LDA predicts that the (100) surface of CoPd [Pmmn] (5.3 Å film) has a work function of 4.70 eV. PBEsol predicts that Sr2GaVO6 [Fm-3m] (remark: doubtful) has a hole mass (harmonic mean over directions) of 1.116 m_e. PBEsol gives an AuCuIn4(100) slab [I422] (6.8 Å film) a calculated band gap of 0.00 eV. HSE06@PBE predicts that the (11-20) surface of anti-CdCl2-type Cs2O [R-3m] (10.3 Å film) has a calculated smallest direct gap of 2.128 eV. As measured, bulk Cs2O (R-3m) has a smallest direct gap of 2.2 eV (powder, 4.2 K, optical absorption). SevenNet-0+D3(BJ) (machine-learned potential) predicts that TiSn2S4Se2 [Cm] has a bulk modulus of 33 GPa. PBE predicts that HfTiO4 [Pmn21] has a volume of 11.7 Å³ per atom. PBE predicts that the (0001) surface of hcp Ru [P63/mmc] (12.9 Å film) has a surface energy of 2.64 J/m². LDA predicts that a FeB-type TiB(001) slab (9.1 Å film) (remark: doubtful: it includes the strain energy of another functional's geometry) has a surface energy of 3.48 J/m². PBE0@PBE gives an atomically thin sheet of AgP2BiSe6 [R-3] (1 layer) (remark: doubtful: the k-mesh, or the interpolation on it, may be too coarse) an ionization potential of 6.76 eV. r2SCAN gives the (010) surface of Ta2O5 [Cmmm] (13.0 Å film) an ionization potential of 5.87 eV. PBE gives a Fe2CoNiB2(110) slab [Fmm2] (3.6 Å film) a density of states within about 0.2 eV of the Fermi level of 0.858 states/eV per atom, a spin polarisation near the Fermi level of -48.38 % and a largest spin moment on one atom of 2.613 μB. LDA gives GeSi9C2 [Pm] a density of states within about 0.4 eV of the Fermi level of 0.093 states/eV per atom. PBE0@PBE predicts that ordered GaTe0.5Se0.5 [P-3m1] has a calculated band gap of 1.69 eV. Measurements on GaTe0.5Se0.5 (alloy, monoclinic, C2/m) find a band gap of 1.8 eV (nanostructure, photoluminescence). LDA gives a rutile SnO2(100) slab (7.2 Å film) an ionization potential of 8.37 eV. Experimentally, SnO2 (P42/mnm) has an ionisation energy of 7.9 eV. PBE+D3(BJ) predicts that nitrogen substituting for carbon (site 4 of 5) in ordered Sn0.2Si0.8C [P3m1] (1 in 15) (remark: doubtful: it includes the strain energy of another functional's geometry) has a substitution energy of -0.45 eV. PET-MAD-S 1.6 (machine-learned potential) gives Hf5ZrCN5 [Cm] a bulk modulus of 223 GPa.